rhombohedral Sc$_4$Ir$_2$In intermetallic (R$\bar{3}$m), point defect $\mathrm{Pd_{Ir}}$, 1 out of 8; DFT (PBEsol); D(E) averaged from about 0.4 eV below to about 0.4 eV above E$_F$: 0.627 states/eV per atom
FeSi-type RuSi, point defect $\mathrm{Sc_{Ru}}$, 1 out of 16; DFT (r2SCAN); a-axis lattice constant: 4.727 Å; mean dopant–neighbour distance over the 13 closest atoms: 2.747 Å; volumetric strain based on volume per atom: 1.385 %
tetragonal La$_2$Pd$_3$TiGe$_4$ (lanthanum palladium titanium germanide) (P$\bar{4}$m2), point defect $\mathrm{Pd_{Ge}}^{0}$ (site 1 of 3), periodic cell with 30 atoms; DFT (r2SCAN); mean outward displacement of first-shell atoms from the defect site: 0.149 Å; max. displacement of host atoms: 0.159 Å
orthorhombic SnGe$_2$Si$_7$ (Imm2), point defect $\mathrm{v_{Ge}}^{0}$ (next to 2 Si and 2 Sn), periodic cell with 50 atoms; hybrid DFT (HSE06); theoretical largest energy gap near the Fermi level: 0.218 eV; theoretical energy separation between the highest filled and lowest empty states: 0.000 eV
triclinic Ca$_3$Zr$_3$Te$_3$S$_2$O$_{16}$ (P1), dopants close together; AM05; theoretical energy separation between the highest filled and lowest empty states: 0.909 eV
tetragonal LaPd$_2$SbP (P4/nmm); hybrid DFT (HSE06); theoretical bandgap: 0.00 eV
rhombohedral TlTaF$_6$ (thallium tantalum fluoride) (R$\bar{3}$m), point defect $\mathrm{Ta_{i}}^{0}$, periodic cell with 24 atoms; GW (G0W0@r2SCAN); theoretical largest energy gap near the Fermi level: 2.796 eV; theoretical energy separation between the highest filled and lowest empty states: 2.427 eV
monoclinic Sc$_2$Pt$_2$Ga$_3$Al intermetallic (Cm), (010) surface, film 8.4 angstroms in thickness; DFT (PBEsol); D(E) averaged from about 0.2 eV below to about 0.2 eV above E$_F$: 0.489 states/eV per atom
Ca8Y15PbO32 (R-3m); r2SCAN+rVV10; highest spin magnetic moment among all atomic sites: 0.201 μ_B
tetragonal BaGaAlTe$_4$ (barium gallium aluminum telluride) (P4/nbm); PET-OMat-S (machine-learned potential); bulk elastic modulus: 19 GPa
monoclinic Hf$_3$Cu$_6$Ga$_5$ intermetallic (C2/m); DFT (r2SCAN); D(E) averaged from about 0.4 eV below to about 0.4 eV above E$_F$: 0.370 states/eV per atom
hexagonal La$_3$Y$_2$Sn$_3$ intermetallic (P6$_3$/mcm), point defect $\mathrm{v_{Y}}^{0}$, 32-atom supercell, elemental reference states; MACE-MPA-0 (machine-learned potential); E$_{form}$: 1.93 eV
monoclinic Ba$_2$GeNAs (P2$_1$/m), point defect $\mathrm{v_{Ba}}^{0}$ (3-fold site), 40-atom supercell, elemental reference states; hybrid DFT (HSE06) (remark: doubtful: it includes the strain energy of another functional's geometry); E$_{form}$: 3.91 eV
tetragonal CaMgP (calcium magnesium phosphide) (I4/mmm), point defect $\mathrm{v_{Mg}}^{0}$, 30-atom supercell, elemental reference states; hybrid DFT (HSE06) (remark: doubtful: it includes the strain energy of another functional's geometry); E$_{form}$: 1.02 eV
cubic MgGa$_3$ intermetallic (Pm$\bar{3}$m), point defect $\mathrm{Ga_{i}}^{0}$, periodic cell with 32 atoms; DFT (PBEsol) (remark: doubtful); D(E) averaged from about 0.4 eV below to about 0.4 eV above E$_F$: 0.375 states/eV per atom
stishovite (SiO2) (P42/mnm); MS-PBEl; theoretical largest energy gap near the Fermi level: 6.272 eV; theoretical energy separation between the highest filled and lowest empty states: 6.272 eV; vs experiment: optical gap 8.75 eV (single crystal, 290 K, optical absorption threshold)
monoclinic WSeTe (C2/m); r2SCAN+rVV10; D(E) averaged from about 0.2 eV below to about 0.2 eV above E$_F$: 0.227 states/eV per atom
Nb2Ti3C5 (C2/m); r2SCAN+D3(BJ)-ATM; cell volume per atom: 10.5 Å³ per atom
orthorhombic Sc$_6$Au$_5$Ga intermetallic (Cmmm), (010) surface, film 21.4 angstroms in thickness; DFT (r2SCAN) (remark: doubtful); D(E) averaged from about 0.2 eV below to about 0.2 eV above E$_F$: 0.611 states/eV per atom
Mo10Si5P (C2), neutral Mo-on-Si antisite (next to 10 Mo), 32-atom cell; DFT-LDA; D(E) averaged from about 0.4 eV below to about 0.4 eV above E$_F$: 0.685 states/eV per atom
Cs2NiBr5 (I4mm), (100) surface, 11.3 Å film; vdW-DF-C09 (remark: doubtful: it includes the strain energy of another functional's geometry); surface energy σ: 0.26 J m⁻²
tetragonal MgIn$_2$Ga$_2$ intermetallic (P4/mbm), (100) surface, film 3.6 angstroms in thickness; DFT (r2SCAN); mean nearest-neighbour distance: 2.706 Å; vertical distance between the film's topmost and bottommost nuclei: 1.824 Å; shortest interatomic contact: 2.617 Å
cubic TiMnIrZn intermetallic (F$\bar{4}$3m), (110) surface, film 4.2 angstroms in thickness; DFT (r2SCAN) (remark: doubtful); surface energy σ: 1.78 J m⁻²
triclinic Cd$_6$S$_4$SeTe (P1), point defect $\mathrm{Ga_{Cd}}$ (next to 3 S and 1 Se), 1 out of 24; r2SCAN+D4; theoretical largest energy gap near the Fermi level: 0.586 eV; theoretical energy separation between the highest filled and lowest empty states: 0.000 eV
tetragonal B$_2$NP (P$\bar{4}$m2), point defect $\mathrm{P_{N}}^{0}$, 64-atom supercell, elemental reference states; r2SCAN+D4; E$_{form}$: 1.38 eV
rhombohedral BaSrZn$_2$ intermetallic (R3m), point defect $\mathrm{v_{Zn}}^{0}$ (site 2 of 2), 28-atom supercell, elemental reference states; r2SCAN+SOC; E$_{form}$: 0.85 eV
orthorhombic Ba$_3$PbO$_4$ (barium lead oxide) (Amm2); r2SCAN+D3(BJ); direction-averaged hole mass m$_h$ (harmonic mean): 0.437 m_e
LaAlTa2O8 (Cm), neutral O vacancy (site 4 of 8), 48-atom cell; r2SCANh; theoretical largest energy gap near the Fermi level: 2.902 eV; theoretical energy separation between the highest filled and lowest empty states: 1.153 eV; total spin magnetic moment of the cell: 2 μ_B; highest spin magnetic moment among all atomic sites: 0.506 μ_B
SrMg2PtGe (I4mm), Ag substituting for Mg, 1 in 10; DFT (PBEsol); D(E) averaged from about 0.4 eV below to about 0.4 eV above E$_F$: 0.487 states/eV per atom
tetragonal YNi$_2$SiP (I4mm), (100) surface, film 7.7 angstroms in thickness; DFT (r2SCAN); D(E) averaged from about 0.2 eV below to about 0.2 eV above E$_F$: 0.611 states/eV per atom
orthorhombic CoPt$_3$ intermetallic (Pmmm), (110) surface, film 4.4 angstroms in thickness; PBEsol+DMFT; theoretical bandgap: 0.00 eV
rhombohedral RuPt intermetallic (R$\bar{3}$m); PBEsol+DMFT; largest screened d-shell local moment in the paramagnetic phase: 0.249 μ_B; largest equal-time local magnetic moment of any d shell: 1.617 μ_B; quasiparticle mass enhancement: 1.187